Simulation summary

K6CuBiO2 (space group Cmmm) was studied in r2SCAN+rVV10, where its average volume per atom equals 28 Å^3/atom.
Within r2SCAN, Ba2ZnGe2OS6 (space group P-421m) is found to have an average volume per atom of 25 Å^3/atom. Measurements on it find a volume of 24.96 Å³/atom (diffraction).